Computed values

[HSE] RuSrCs2O6 [Fm-3m]: volume = 16.7 Å³ per atom
[GGA-PBEsol] Li3AgSn2O6 [P21]: volume = 13.5 Å³ per atom
[GGA-PBEsol] AuKS [Pnma]: volume = 30.6 Å³ per atom [lab value: AuKS (Cmcm): volume 26.89 Å³/atom (diffraction)]
[PET-MAD-S 1.6 (machine-learned potential)] Cu2Sr [Fd-3m]: volume = 19.1 Å³ per atom
[vdW-DF] 2H-WSe2 [P63/mmc]: volume = 23.3 Å³ per atom [lab value: volume 20.26 Å³/atom (diffraction)]
[DFT-LDA] CsBaBr3 [I4/mcm]: volume = 41.2 Å³ per atom
[HISS] GaZn2Cu [P4/mmm]: volume = 14.6 Å³ per atom
[r²SCAN] Cu2ZrSc3 [P4/mmm], -2.4% (001) biaxial strain: volume = 18.7 Å³ per atom
[GGA-PBEsol] Cu3Rh [I4/mmm]: volume = 12.0 Å³ per atom
[r²SCAN] Rb2TeO2F4 [I4/m], uniaxial strain ∥ [001]: -2.4%: volume = 18.9 Å³ per atom
[WC] SnCdCa [P63mc]: volume = 25.4 Å³ per atom
[PET-OMat-S (machine-learned potential)] c-Zr3N4: volume = 11.2 Å³ per atom [lab value: volume 10.94 Å³/atom (diffraction)]
[AM05] delafossite InCuO2 [R-3m], uniaxial strain ∥ [11-20]: +1.5%: volume = 13.8 Å³ per atom [lab value: unstrained InCuO2 (R-3m): volume 13.60 Å³/atom (diffraction)]
[GGA-PBEsol] NbSi3CGe3 [Pmm2]: volume = 18.7 Å³ per atom
[optB88-vdW] WAgNi4 [F-43m]: volume = 12.4 Å³ per atom
[SevenNet-l3i5 (machine-learned potential)] TaSc2AsO8 [Cmmm]: volume = 11.5 Å³ per atom
[r2SCAN+SOC] MgSc3Pd2 [P4/mmm]: volume = 19.5 Å³ per atom
[GGA-PBEsol] Zn2AgLa [F-43m]: volume = 20.3 Å³ per atom
[r2SCAN+D3(BJ)] SnHgAg2Se4 [I-42m]: volume = 27.7 Å³ per atom [lab value: SnHgAg2Se4 (Pmn21): volume 27.13 Å³/atom (diffraction)]
[LAK] Al2PN [P-4m2]: volume = 15.0 Å³ per atom
[r²SCAN] ordered Sr0.5Ca0.5Ge [Amm2]: volume = 26.8 Å³ per atom
[HSE] VCo3Al2 [P4/mmm], +1.2% uniaxial strain along [001] (remark: doubtful): volume = 12.0 Å³ per atom
[HSE] MgBeGe2P4 [I-4], -2.4% biaxial strain in the (001) plane: volume = 19.1 Å³ per atom
[optB88-vdW] Zr2CN4 [P-3m1]: volume = 12.7 Å³ per atom
[TPSS] rhombohedral BaTiO3 [R3m], -1.6% biaxial strain in the (11-20) plane: volume = 12.6 Å³ per atom [lab value: unstrained BaTiO3 (R3m): volume 12.84 Å³/atom (diffraction)]
[GGA-PBEsol] BaBeSnO4 [Cm]: volume = 15.8 Å³ per atom
[HSE12+SOC] Mo5Lu [P4/mmm], uniaxial strain ∥ [100]: +0.5%: volume = 16.9 Å³ per atom
[r²SCAN] ordered Zn0.5Hg0.5Se [Cm], uniaxial strain ∥ [001]: +2%: volume = 26.1 Å³ per atom
[r²SCAN] Ba3SnN [Pm-3m]: volume = 33.9 Å³ per atom
[r2SCAN+D3(BJ)] AgGaSSe [R3m]: volume = 23.6 Å³ per atom
[HSE] Al4AgNi2Rh [P4/mmm]: volume = 13.2 Å³ per atom
[mBEEF] zinc-blende GaN [F-43m]: volume = 11.4 Å³ per atom [lab value: GaN (P63mc): volume 11.52 Å³/atom (diffraction)]